formula; space group; case; measured; theory; volume per atom [Å^3/atom]
PRuSr; No. 129; nonmagnetic calculation; -; r2SCAN; 24
sodium pyrosilicate; No. 1; nonmagnetic calculation; -; r2SCAN; 13
LiO4Sr2Tl; No. 139; -; -; r2SCAN; 15
H3IO2; No. 1; -; -; r2SCAN+D4; 14
Bi2HgNa4O8; No. 2; -; -; r2SCAN; 14
ScFe2Si2; Pbcm; -; volume 13.44 Å³/atom (diffraction); PBE; 13
Ag2BKS3; No. 13; -; -; r2SCAN+rVV10; 21
CsHgBrCl2; P4/mmm; -; -; r2SCAN+rVV10; 31
BiCd3I3; No. 160; -; -; r2SCAN+rVV10; 39
Ca2CrO6Re; No. 148; -; -; r2SCAN+rVV10; 11
low-cristobalite gallium phosphate; -; -; volume 13.89 Å³/atom (diffraction); PBE; 15
B2BiLuO6; No. 149; -; -; r2SCAN; 12
AgAl3S5; No. 1; -; -; r2SCANh; 21
lanthanum metaborate; No. 146; -; LaB3O6 (C2/c): volume 10.53 Å³/atom (diffraction); HSE06; 9
CoF4Ni; No. 14; -; -; r2SCAN; 10
VTcBr2Cl4; C2; -; -; r2SCAN+U+rVV10; 24